Simulation summary

MgZn4CdTe6 [C2] | DFT (PBEsol) | directionally averaged hole effective mass (harmonic mean): 0.209 m_0
tetragonal In₂AgN [P4/mmm] | PBE+D3(BJ) | calculated energy gap: 0.0 eV
tetragonal ordered PbHf₀.₅Ti₀.₅O₃ [I4/m], (001)-plane biaxial strain: -2.25%, cell clamped out of plane | PET-OMat-S (machine-learned potential) | elastic strain energy: 16.31 meV atom⁻¹ | average in-plane stress (tensile positive): -9.177 GPa
GaPO4 [I-4], on the lattice of AlPO4 | MACE-MPA-0 (machine-learned potential) | shear modulus (VRH average): 20.41 GPa | VRH-averaged elastic modulus E: 47.54 GPa | c11: 60.91 GPa | c12: -12.77 GPa | c13: 17.64 GPa | c33: 51.04 GPa
cubic PtTi₃ [Pm3̄n], ε_[111] = -1.5%, uniaxial | DFT (PBE) | lattice constant a: 5.033 Å | ρ: 8.825 g/cc | average nearest-neighbor distance: 2.586 Å | shortest Ti–neighbor distance in the first coordination shell: 2.517 Å | d_max from Ti to its first coordination shell: 3.094 Å | average transverse strain: 0.543 % [measured: unstrained PtTi3 (A15, Pm-3n): a = 5.033 Å]
marcasite FeTe₂ [Pnnm], ε_[010] = -1%, uniaxial | DFT (PBEsol) | V/N: 20 A^3/atom [measured: unstrained FeTe2 (Pnnm): volume = 21.44 Å³/atom (diffraction)]
rhombohedral PtRh [R3̄m], -3% (101̄0) biaxial strain | SevenNet-l3i5 (machine-learned potential) | V/N: 15 A^3/atom
TaZrHf₂Se₈, 2D sheet, in-plane uniaxial ε = -1%, ⊥ shortest lattice translation | DFT (PBEsol) | DOS near EF (about ±0.2 eV): 0.310 states/eV per atom | elastic strain energy: 0.842 meV atom⁻¹ | 2D uniaxial stress σ (positive in tension): -0.710 N/m
tetragonal BaO₂, ε_[100] = -1%, uniaxial | GLLB-SC | conduction-band effective mass: 0.56 m_0
monoclinic ordered Mo₀.₅W₀.₅Te₂ [C2/m], ε_[010] = +1.2%, uniaxial | rev-vdW-DF2 | calculated energy gap: 0.7 eV
orthorhombic ZrPbO₃ [Amm2], -0.8% (010) biaxial strain | DFT (PBEsol) | V/N: 14 A^3/atom [measured: unstrained ZrPbO3 (Amm2): volume = 14.36 Å³/atom (diffraction)]
tetragonal NiCoFe₂ [P4/mmm], -0.5% (001) biaxial strain | r2SCAN meta-GGA | DOS near EF (about ±0.2 eV): 0.870 states/eV per atom | mean carrier speed at the Fermi energy: 3.406 10⁵ m/s | spin polarization near the Fermi level: -70.42 % | highest spin moment of any atom: 3.261 μB
rhombohedral ordered ZnS₀.₄Se₀.₄Te₀.₂ [R3m], +0.8% (0001) biaxial strain | DFT (PBEsol) | perpendicular strain ε⊥ along the (0001) normal: -0.497 %
cubic KCsTe [F4̄3m] | DFT (PBEsol) | shear modulus (VRH average): 4.46 GPa | VRH-averaged elastic modulus E: 11.97 GPa | c11: 20.32 GPa | c12: 8.59 GPa | c44: 3.72 GPa
orthorhombic Mo₄V [Fmmm] | DFT (PBE) | DOS near EF (about ±0.2 eV): 0.557 states/eV per atom
orthorhombic Cu₂MnBa₂O₅ [Cmmm] | PBE+U | magnetization M: 0.5 μB per atom